Calculated properties

As measured, RuSi4P4 (P1) has a band gap of 1.9 eV (powder, diffuse reflectance). With r2SCAN+rVV10, we obtain for triclinic RuSi4P4 (P1, triclinic) a calculated band-gap energy of 1.65 eV.
Calculations on orthorhombic ZrBe3 (Pmmn, orthorhombic) with DFT (r2SCAN) yield a calculated band-gap energy of 0.00 eV.